Computed values

| formula | space group | system | lab value | method | result |
|---|---|---|---|---|---|
| KMo3Se3 | P63/m | - | - | r2SCAN | G 20 GPa; E 51 GPa |
| Ba4InO | Cmcm | - | - | optB86b-vdW | net magnetization 0.2 μ_B/atom |
| LiSi7B6 | Cmce | compare: mixture | - | RPBE | GGA-RPBE energy gap 0.22 eV |
| Hg(IO3)2 | P3 | - | Hg(IO3)2 (P21): volume = 15.78 Å³/atom (diffraction) | r²SCAN+rVV10 | atomic volume 15 Å3/atom |
| CaCu4P2 | R-3m | - | - | r2SCAN | crystal density 5.75 g/cm^3; signed distance to the hull of all other phases (positive above) 38 meV/atom; energy of cohesion 3.97 eV/atom; N(EF) 0.19 per eV per atom |
| Zn3Be2S5 (1 0 1) surface | P2_1 | - | - | r2SCAN | surface energy σ 0.6 J m-2 |
| cubic Mg3P2 | - | - | - | an optimally tuned hybrid (PBE-based) | excess of the minimum direct energy gap over Eg as predicted by the optimally tuned hybrid 0.00 eV; tuned short-range exact-exchange mixing parameter 29.4 %; Wannier function spread (tuning orbital) 2.84 Å² |
| MoF4 | Fdd2 | temperature: 300 | - | r²SCAN+U | r2SCAN+U BTE 4ph share of heat-carrying phonon scattering at room temperature 23.4 %; phonon mean free path at 50% cumulative lattice thermal conductivity at room temperature (BTE, r2SCAN+U) 13.3 nm |